Simulation summary

DFT-r2SCAN predicts that Mn$_{3}$P (space group P6$_{3}$22, No. 182) (remark: not the ground state) has a calculated bandgap of 0.00 eV. In the lab, Mn3P (I-4) shows a band gap of 0 eV (a metal, no gap).

DFT-PBEsol predicts that CsTiI$_{3}$ (space group P6$_{3}$/mmc, No. 194) (+2% (10-10) biaxial strain) has a total magnetic moment per atom of 0.28 μB/atom.